Computed values

## K$_{2}$RuBr$_{6}$ in No. 139
r2SCAN+rVV10 results
largest atomic moment: 1.38 μB
magnetisation: 0.00 T

## iron(II) tantalate (FeTa$_{2}$O$_{6}$) in No. 71
PBE results
largest atomic moment: 3.31 μB
magnetisation: 0.00 T
lead of parallel spins over the best other order: -6 meV per magnetic atom
observed: FeTa2O6 (P42/mnm): ordered moment 4.08 μB (for Fe)

## NiRu$_{3}$Rh$_{2}$ in No. 189
r2SCAN results
largest atomic moment: 0.28 μB
magnetisation: 0.11 T
size of the spin polarisation at Fermi level: 8 %
lead of parallel spins over the best other order: 5 meV per magnetic atom

## Ni$_{4}$O$_{3}$F$_{2}$ in No. 164
PBE results
largest atomic moment: 1.50 μB
magnetisation: 0.00 T
lead of parallel spins over the best other order: -210 meV per magnetic atom

## Rb$_{3}$VCl$_{5}$ in No. 193
r2SCAN+rVV10 results
largest atomic moment: 2.49 μB
magnetisation: 0.00 T
lead of parallel spins over the best other order: -32 meV per magnetic atom

## CoTeO$_{4}$ in No. 30
r2SCAN+rVV10 results
largest atomic moment: 2.55 μB
magnetisation: 0.00 T
lead of parallel spins over the best other order: -20 meV per magnetic atom

## gamma-iron oxyhydroxide in No. 36
r2SCAN results
largest atomic moment: 3.82 μB
magnetisation: 0.00 T
lead of parallel spins over the best other order: -175 meV per magnetic atom
observed: FeO(OH) (α (goethite), Pnma): ordered moment 4 μB (for Fe); FeO(OH) (goethite, Pnma): saturation magnetisation 0.0025 T (weak moment from uncompensated spins at vacancies)

## manganese dioxide (MnO$_{2}$) in No. 166
r2SCAN+U results
remark: the magnetic order is undecided
largest atomic moment: 2.71 μB
lead of parallel spins over the best other order: 0.0 meV per magnetic atom
observed: MnO2 (rutile, P42/mnm): ordered moment 2.34 μB (for Mn, neutron scattering)

## Al$_{3}$MoO$_{6}$ in No. 155
r2SCAN+U results
largest atomic moment: 1.58 μB
magnetisation: 0.00 T
lead of parallel spins over the best other order: -869 meV per magnetic atom

## Ba$_{3}$MnSbF$_{5}$ in No. 129
PBEsol results
largest atomic moment: 3.60 μB
magnetisation: 0.00 T

## manganese sulfate (MnSO$_{4}$) in No. 31
HSE06 results
largest atomic moment: 4.29 μB
magnetisation: 0.00 T
lead of parallel spins over the best other order: -10 meV per magnetic atom
observed: MnSO4 (orthorhombic, Cmcm): ordered moment 4.8 μB (for Mn, 4.2 K)

## LiCaNiF$_{6}$ in No. 15
r2SCAN results
remark: the magnetic order is undecided
largest atomic moment: 0.84 μB
magnetisation: 0.11 T
lead of parallel spins over the best other order: 0.0 meV per magnetic atom

## CrMnSi$_{2}$P$_{4}$ in No. 7
r2SCAN results
largest atomic moment: 4.04 μB
magnetisation: 0.07 T
size of the spin polarisation at Fermi level: 94 %
lead of parallel spins over the best other order: -64 meV per magnetic atom

## V2SiO4 in Fd-3m
r2SCAN results
largest atomic moment: 2.05 μB
magnetisation: 0.00 T
lead of parallel spins over the best other order: -448 meV per magnetic atom

## ReO$_{2}$Cl$_{2}$ in No. 12
r2SCAN+rVV10 results
largest atomic moment: 0.10 μB
magnetisation: 0.00 T
lead of parallel spins over the best other order: -14 meV per magnetic atom

## Mn$_{6}$PtAu$_{2}$ in No. 71
r2SCAN results
largest atomic moment: 3.95 μB
magnetisation: 0.00 T
size of the spin polarisation at Fermi level: 0.0 %
lead of parallel spins over the best other order: -363 meV per magnetic atom

## Sc$_{2}$CrGa$_{3}$ in No. 194
r2SCAN results
largest atomic moment: 2.98 μB
magnetisation: 0.35 T
size of the spin polarisation at Fermi level: 50 %
lead of parallel spins over the best other order: 113 meV per magnetic atom

## Rb$_{2}$Mn$_{3}$Te$_{4}$ in No. 21
r2SCAN+rVV10 results
largest atomic moment: 4.31 μB
magnetisation: 0.20 T
lead of parallel spins over the best other order: -240.7 meV per magnetic atom

## Rb$_{3}$V$_{2}$F$_{9}$ in No. 160
r2SCAN+U results
largest atomic moment: 1.49 μB
magnetisation: 0.00 T
lead of parallel spins over the best other order: -3 meV per magnetic atom

## NaTiV$_{2}$O$_{6}$ in No. 12
r2SCAN+U results
largest atomic moment: 1.39 μB
magnetisation: 0.31 T
lead of parallel spins over the best other order: 2 meV per magnetic atom

## rhenium tetrafluoride (ReF$_{4}$) in No. 43
r2SCAN+rVV10 results
largest atomic moment: 1.28 μB
magnetisation: 0.00 T
lead of parallel spins over the best other order: -49 meV per magnetic atom

## Gd$_{4}$BiAuO$_{4}$ in No. 65
r2SCAN results
largest atomic moment: 6.85 μB
magnetisation: 0.00 T
lead of parallel spins over the best other order: -6.3 meV per magnetic atom

## RbY$_{2}$Te$_{5}$ in No. 42
r2SCAN+rVV10 results
remark: the magnetic order is undecided
largest atomic moment: 0.20 μB
magnetisation: 0.00 T
size of the spin polarisation at Fermi level: 0.0 %
lead of parallel spins over the best other order: -3 meV per magnetic atom

## beta-TiBr3 in P63/mcm
r2SCAN+rVV10 results
largest atomic moment: 0.64 μB
magnetisation: 0.00 T
lead of parallel spins over the best other order: -91 meV per magnetic atom